Q: What does PW91 give for rock-salt zirconium nitride [No. 225]?
A: The density of states within about 0.2 eV of the Fermi level is 0.337 states/eV per atom and the mean Fermi velocity is 10.10 10⁵ m/s.

Task: estimate the PBE result for Pt1 S8 V1 W2 [No. 156] (at 1 GPa).
Answer: net moment 0.0 μB/atom

Task: estimate the MACE-MPA-0 (machine-learned potential) result for Pb5SSe4 [I4/mmm].
Answer: volume 30 Å³/atom

Q: What does PBEsol give for ilmenite-type LiNbO3 [R-3] (+1.2% biaxial strain in the (10-10) plane)?
A: The energy relative to the unstrained cell is 1.115 meV/atom and the mean in-plane stress, positive in tension is 1.707 GPa.

Q: What does r2SCAN give for Heusler TiRu<sub>2</sub>Al [No. 225]?
A: The elastic constant C44 is 100.2 GPa, the Poisson's ratio (Hill average) is 0.307, the longitudinal speed of sound in a polycrystal is 6.629 km/s, the transverse speed of sound in a polycrystal is 3.499 km/s and the elastic Debye temperature is 484.3 K.

Q: What does PBE give for O6 Pb2 Sb1 Ta1 [No. 38]?
A: The energy of formation is -1.7 eV/atom.

Q: What does PBE give for a sheet of SnO (-1% biaxial strain in its plane) (remark: doubtful: the differences between the cells may be largely numerical noise or rounding)?
A: The lowest optical phonon at the zone centre (negative if imaginary) is 87.70 cm⁻¹.

Task: estimate the PBEsol result for I6 Pb1 Tl4 [No. 55].
Answer: energy of formation -0.8 eV/atom

Task: estimate the PBE result for Ga1 N2 Sc1 [No. 123] (at 3 GPa).
Answer: calculated band gap 0.0 eV

Q: What does PBE+D3(BJ) give for Al2 Mg1 O6 Si1 [No. 164] (-3% biaxial strain in the (0001) plane)?
A: The volume is 10 Å³/atom.

Task: estimate the PET-OMat-S (machine-learned potential) result for Re1 Ru9 [No. 187].
Answer: energy of formation 0.0 eV/atom

Task: estimate the LDA result for Ge1 Sn1 Te2 [No. 8] (-1.5% biaxial strain in the (100) plane).
Answer: volume 28 Å³/atom

Q: What does PBE give for C2 Si9 Sn1 [No. 143] (+2% biaxial strain in the (0001) plane, other dimensions held)?
A: The mean distance to the nearest neighbour is 2.043 Å, the shortest distance from Si to its first shell of neighbours is 1.931 Å and the longest distance from Si to its first shell of neighbours is 2.441 Å.

Q: What does rigid-ion Morse (force field) give for Ca2 O6 Sn1 Zr1 [No. 123] (remark: without LO-TO splitting)?
A: The top optical phonon is 979 cm-1.

Task: estimate the PBEsol result for Au3 In2 Sn1 [No. 12].
Answer: lattice constant a 8.253 Å, lattice constant b 5.329 Å, lattice constant c 6.139 Å, density 12.48 g/cm³, mean distance to the nearest neighbour 2.742 Å and β of the conventional cell 112.3 °

Q: What does WC give for MnTe (manganese telluride) [No. 166]?
A: The net moment is 0.0 μB/atom.

Q: What does LDA give for Pb2Si4CGe5 [P3m1] (remark: doubtful: it includes the strain energy of another functional's geometry)?
A: The energy of formation is 0.4 eV/atom.

Q: What does WC give for Na1 Sb1 Se2 [No. 166]?
A: The elastic constant C33 is 50.28 GPa, the elastic constant C44 is 23.74 GPa, the Poisson's ratio (Hill average) is 0.253, the longitudinal speed of sound in a polycrystal is 3.772 km/s, the transverse speed of sound in a polycrystal is 2.168 km/s and the elastic Debye temperature is 242.5 K.

Task: estimate the SevenNet-0 (machine-learned potential) result for Li2 Mo1 O6 Sn1 [No. 148].
Answer: elastic constant C44 68.64 GPa

Q: What does PBE give for Bi1 Na1 O6 Zr2 [No. 38]?
A: The density is 5.780 g/cm³, the mean distance to the nearest neighbour is 2.091 Å, the lattice constant a is 8.312 Å, the lattice constant b is 5.816 Å, the lattice constant c is 6.066 Å and the mean distance from the Bi site to its 5 nearest neighbours is 2.382 Å.

Task: estimate the GW (G0W0@PBE) result for Ga4 S1 Se1 Te2 [No. 156] (-1.2% biaxial strain in the (0001) plane).
Answer: calculated smallest direct gap 0.909 eV

Q: What does PBE give for CsCl-type RbI [Pm-3m]?
A: The volume is 45 Å³/atom.
In experiments on RbI (Fm-3m), the volume is 49.21 Å³/atom (diffraction).

Task: estimate the Tersoff (force field) result for alpha-cristobalite SiO2 [P41212] (+1% uniaxial strain along [001]).
Answer: lowest optical phonon at the zone centre (negative if imaginary) -28.02 cm⁻¹

Q: What does PBEsol give for As2 Fe1 Pd1 Se2 [No. 4] (at 7.5 GPa) (remark: doubtful)?
A: The hole mass (harmonic mean over directions) is 0.808 m_e.